First-principles data

According to PET-OMAD-S (machine-learned potential), CaAg₂Ga₃ (P6/mmm, #191) has a volume of 19 Å³ per atom.

At the DFT-HSE06 level, MgRh₅ (R32, #155) (at 12 GPa) shows a volume of 13 Å³ per atom.

At the DFT-r2SCAN level, wurtzite AlN (P6₃mc, #186) (-1.5% biaxial strain in the (11-20) plane) shows a volume of 10 Å³ per atom. Measurements on unstrained AlN (P63mc) find a volume of 10.43 Å³/atom (diffraction).

According to EAM (force field), ZrCo₅ (F4̄3m, #216) has a volume of 13 Å³ per atom.

At the r²SCAN+rVV10 level, Sn₂TiSe₆ (C2/m, #12) shows a volume of 25 Å³ per atom.

At the PET-MAD-S 1.6+D3(BJ) (machine-learned potential) level, Ba₄TeSe₃ (R3̄m, #166) shows a volume of 38 Å³ per atom.

According to EDIP (force field), 2H-SiC (P63mc) (+1.6% uniaxial strain along [1-100]) has a volume of 10 Å³ per atom. In the lab, unstrained SiC (P63mc) shows a volume of 10.34 Å³/atom (diffraction).

At the PET-MAD-S 1.6 (machine-learned potential) level, CsO (Cmce, #64) (+0.75% uniaxial strain along [010]) shows a volume of 26 Å³ per atom. In the lab, unstrained CsO (Immm) shows a volume of 26.11 Å³/atom (diffraction).

At the EAM (force field) level, gamma′-TiNi₃ shows a volume of 12 Å³ per atom. In the lab, TiNi3 (P63/mmc) shows a volume of 11.67 Å³/atom (diffraction).

According to CHGNet 0.3.0 (machine-learned potential), Cs₂K₂Cd₄AsP₃ (Cm, #8) has a volume of 32 Å³ per atom.

At the PET-OMat-S (machine-learned potential) level, Zn2TeS (Pmc21) shows a volume of 25 Å³ per atom.

At the DFT-r2SCAN level, KNaPbHgCl₆ (R3, #146) shows a volume of 29 Å³ per atom.

At the DFT (LDA) level, GaAl₃N₃As (Cm, #8) (at 6 GPa) shows a volume of 12 Å³ per atom.

At the MACE-MPA-0 (machine-learned potential) level, Sc₂AgP₂O (C2/m, #12) shows a volume of 16 Å³ per atom.

According to DFT-PBEsol, Sr2In2O2Te3 (C2/m) has a volume of 25 Å³ per atom.

According to DFT-PBEsol, BeGeN₂ (I4̄2d, #122) (+1.6% biaxial strain in the (100) plane) has a volume of 9 Å³ per atom.

At the PET-MAD-S 1.6 (machine-learned potential) level, LaYBiTe (Cm, #8) shows a volume of 33 Å³ per atom.

At the DFT-r2SCAN level, Sc₃InAl₂N₆ (P3̄m1, #164) shows a volume of 11 Å³ per atom.

According to DFT-PBEsol, LiHfRhGe (F-43m) has a volume of 15 Å³ per atom.

According to DFT-r2SCAN, Rb₂SnF₂Cl₄ (C2/m, #12) has a volume of 27 Å³ per atom.

At the PET-OMAD-S (machine-learned potential) level, Ca₂Pd₂Zn (Immm, #71) shows a volume of 21 Å³ per atom.

According to DFT-PBEsol, Rb2MgICl3 (Immm) has a volume of 33 Å³ per atom.

According to EAM (force field), CuAl5 (P-1) has a volume of 16 Å³ per atom.

At the HISS level, NaAlSe₂ (C2/c, #15) (-1.6% biaxial strain in the (001) plane) shows a volume of 25 Å³ per atom.